Computed values

Task: estimate the hybrid DFT (HSE06) result for Ba4P2O [Cmce] (-0.5% biaxial strain in the (001) plane).
Answer: calculated bandgap 1.64 eV

Task: estimate the HSE12 result for Nb2Hf2N3 [Imm2].
Answer: calculated bandgap 0.00 eV

Task: estimate the hybrid DFT (HSE06) result for ZrS2 [P63mc].
Answer: calculated bandgap 1.78 eV
Experimentally, ZrS2 (1T, P-3m1) has a band gap of 1.7 eV.

Q: What does DFT-PBEsol give for AgRhMo2 [Pmmm] (at the lattice parameters of Mo2RhNi)?
A: The calculated bandgap is 0.00 eV.

Q: What does HSE12s give for FrRbSeS3 [Cm]?
A: The calculated bandgap is 0.00 eV.

Task: estimate the HSE03+SOC result for WTa2CN2 [Pm].
Answer: calculated bandgap 0.00 eV

Q: What does hybrid DFT (HSE06) give for Rh9Ta2Zr [P-3m1] (uniaxially strained by -2% along [11-20])?
A: The calculated bandgap is 0.00 eV.

Task: estimate the mBJ result for PdScAs [F-43m].
Answer: calculated bandgap 0.52 eV

Q: What does hybrid DFT (HSE06) give for CsLi2Cl3 [Immm] (at the lattice parameters of Li2TlCl3)?
A: The calculated bandgap is 6.78 eV.

Task: estimate the OFR2 result for PtScC2 [P4/nmm].
Answer: calculated bandgap 0.00 eV

Task: estimate the hybrid DFT (HSE06) result for Mg2SrN2 [P-3m1] (under biaxial strain of +2% in the (0001) plane).
Answer: calculated bandgap 2.71 eV

Q: What does sX-LDA give for TiSrLi2O4 [I-42m]?
A: The calculated bandgap is 6.61 eV.

Task: estimate the hybrid DFT (HSE06) result for ZnCaO2 [Pnma].
Answer: calculated bandgap 3.75 eV

Q: What does DFT (LDA) give for gamma-MgH2 [Pbcn] (input cell of Pbcn symmetry)?
A: The calculated bandgap is 3.33 eV.

Task: estimate the hybrid DFT (HSE06) result for Mg2CaNP [P4/mmm].
Answer: calculated bandgap 0.90 eV

Q: What does HSEsol give for ZnMgO2 [C2/m] (uniaxially strained by -1% along [010])?
A: The calculated bandgap is 3.93 eV.
In experiments on ZnMgO2 (alloy, P63mc), the band gap is 4.5 eV (film).

Task: estimate the DFT (r2SCAN) result for Zn3Cd3SeTe5 [P3m1] (external pressure of 1.5 GPa).
Answer: calculated bandgap 0.76 eV

Task: estimate the HSEsol result for BaAl2H2 [P-3m1] (on the lattice of BaGa2H2).
Answer: calculated bandgap 0.00 eV

Task: estimate the N12-SX result for chalcostibite CuSbS2 [Pnma] (+1.2% biaxial strain in the (100) plane).
Answer: calculated bandgap 1.50 eV
In experiments on CuSbS2 (Pnma), the optical gap is 1.5 eV (surface oxidised to antimony oxide, optical measurements).

Q: What does DFT (r2SCAN) give for zinc-blende AlAs (under biaxial strain of -1% in the (111) plane)?
A: The calculated bandgap is 1.74 eV.
In experiments on unstrained AlAs (F-43m), the band gap is 2.16 eV.

Task: estimate the HISS result for Sc2CSb [P63/mmc].
Answer: calculated bandgap 0.00 eV

Q: What does r2SCANh give for Bi2Mg4O [I4/mmm]?
A: The calculated bandgap is 0.61 eV.

Q: What does hybrid DFT (HSE06) give for Pb4PBiO [I4mm]?
A: The calculated bandgap is 0.00 eV.

Q: What does hybrid DFT (HSE06) give for Sn2Zn2Cu4Se7S [P1] (external pressure of 1.5 GPa)?
A: The calculated bandgap is 0.81 eV.

Task: estimate the r2SCAN+SOC result for Al2Ga2As2PSb [P2].
Answer: calculated bandgap 0.73 eV

Q: What does DD-PBE0 give for BiAuRb2 [Cmcm] (at the lattice parameters of Rb2AgBi)?
A: The calculated bandgap is 1.33 eV.

Q: What does r2SCAN0 give for Ga3InP3As [R3m] ((0001) plane strained biaxially by -1.5%, remaining dimensions unchanged)?
A: The calculated bandgap is 2.20 eV.

Task: estimate the HISS result for RhSn2 [Fm-3m] (-2% biaxial strain in the (001) plane).
Answer: calculated bandgap 0.00 eV
When unstrained RhSn2 (C16, I4/mcm) is measured, the band gap is 0 eV (a metal, no gap).

Q: What does hybrid DFT (HSE06) give for Ge3S5Se [Cm] (+2% biaxial strain in the (001) plane)?
A: The calculated bandgap is 0.99 eV.

Task: estimate the hybrid DFT (HSE06) result for RbBr2 [C2/m].
Answer: calculated bandgap 3.05 eV

Q: What does DFT (r2SCAN) give for Ti6PdPt [Pm-3] (+2.25% biaxial strain in the (110) plane)?
A: The calculated bandgap is 0.00 eV.

Task: estimate the B1WC result for Sr2BaSb2 [P-3m1].
Answer: calculated bandgap 1.00 eV